Calculated properties

compound; space group; system; functional; remark; result; experiment
RuTa3O8; R-3; -; SevenNet-0 (machine-learned potential); without LO-TO splitting; top optical phonon 612 cm-1; -
γ′-Ni3Ga; -; -; DFT (r2SCAN); without LO-TO splitting; top optical phonon 289 cm-1; -
CuCrS2; R3m; +2% biaxial strain in the (0001) plane, other dimensions held; DFT (PBEsol); doubtful: the gap is so narrow that the bands may be inverted; hole mass (harmonic mean over directions) 2.774 m_e; -
rock-salt WN; -; -; rSCAN; -; energy of formation 0.25 eV/atom; WN (δ, WC-type, P-6m2): formation enthalpy -24.5 kJ/mol (298 K)
brownmillerite-type Sr2ScFeO5; -; -; PBE+U; -; "lattice constant a 15.40 Å; lattice constant b 5.966 Å; lattice constant c 5.776 Å"; a = 15.277, b = 5.896, c = 5.721 Å (295 K, powder XRD, on the paper's own axes)
CuSnO2; I4mm; -; PBE+D3(BJ); -; "density 5.669 g/cm³; mean distance to the nearest neighbour 2.058 Å; lattice constant a 3.844 Å; lattice constant c 8.495 Å; mean distance from the Cu site to its 4 nearest neighbours 2.014 Å"; -
Ca3La3CdPb; R-3m; -; DFT (r2SCAN); -; energy of formation -0.27 eV/atom; -
NbAsO5; P4/nmm; on the lattice of NbPO5; DFT (r2SCAN); -; mean electron mass 1.05 m_e; -
SbNbO4; Cmmm; at 12 GPa; DFT-LDA; without LO-TO splitting; top optical phonon 671 cm-1; -
NaCa2LaTi4O12; P-42m; -; DFT (PBE); -; "lattice constant a 5.442 Å; lattice constant c 7.849 Å; density 4.469 g/cm³; mean distance to the nearest neighbour 2.065 Å; shortest distance from La to its first shell of neighbours 2.478 Å; longest distance from La to its first shell of neighbours 2.721 Å"; -
MoMnP2; P-3m1; on the lattice of CrMnP2; DFT (PBEsol); -; net moment 0.31 μB/atom; -
MoSSe; P-3m1; -; PET-OMAD-S+D3(BJ) (machine-learned potential); -; volume 17.5 Å³/atom; -